LiMnVO4F (P-1, #2) by r²SCAN+U -> net spin moment 0.00 μB/atom
MnCl3 (R-3m, #166) by r²SCAN+rVV10 -> net spin moment 0.62 μB/atom
La2BrCl2 (C2/m, #12) by DFT (r2SCAN) -> net spin moment 0.00 μB/atom
Ag2Fe3O2F7 (P4/mmm, #123) by r²SCAN+U -> net spin moment 0.00 μB/atom
MgThSe3 (Pnma, #62) by r²SCAN+rVV10 -> net spin moment 0.00 μB/atom
MnNbO4 (P-421m) by DFT (r2SCAN) -> net spin moment 0.00 μB/atom
BaHgTe (F-43m, #216) by DFT-PBE -> net spin moment 0.00 μB/atom
La5Sn3I (P63/mcm, #193) by DFT-PBE -> net spin moment 0.19 μB/atom
Cs2PtP2 (C2/m, #12) by DFT (r2SCAN) -> net spin moment 0.00 μB/atom
Li7SbTe2 (Cmcm, #63) by r²SCAN+rVV10 -> net spin moment 0.00 μB/atom
Cu2O(SO4) (P-1, #2) by r²SCAN+rVV10 -> net spin moment 0.00 μB/atom; vs experimental value: CuS0.5O2.5 (alloy, C2/m): saturation moment per atom = 0.0575 μB (along b, 1.5 K, neutron diffraction)
Hf3GeO8 (I-42m) by hybrid DFT (HSE06) -> net spin moment 0.00 μB/atom
Zn4Al6S13 (I-43m, #217) by r²SCANh -> net spin moment 0.00 μB/atom
CaP2O4F4 (C2/c, #15) by r²SCAN+rVV10 -> net spin moment 0.00 μB/atom
MgFe2As2 (P-4m2) by DFT (r2SCAN) -> net spin moment 0.00 μB/atom
CsFeSiO4 (F-43m, #216) by DFT-PBE -> net spin moment 0.00 μB/atom
RbKNaSb (F-43m, #216) by r²SCAN+rVV10 -> net spin moment 0.00 μB/atom
Tl3BaCl5 (I4/mmm) by DFT (r2SCAN) -> net spin moment 0.00 μB/atom
YCo4B4 (P42/n, #86) by DFT (r2SCAN) -> net spin moment 0.00 μB/atom
Ba2RhTaSe6 (P-3m1, #164) by r²SCAN+rVV10 -> net spin moment 0.00 μB/atom
Bi2VO5 (I4mm, #107) by r²SCAN+rVV10 -> net spin moment 0.00 μB/atom
YMg2Se2I3 (C2/m, #12) by HSE06+D3 -> net spin moment 0.00 μB/atom
Cd2PCl2 (P21/c, #14) by DFT-PBE -> net spin moment 0.00 μB/atom
RhTeI (C2/m, #12) by r²SCAN+D4 -> net spin moment 0.00 μB/atom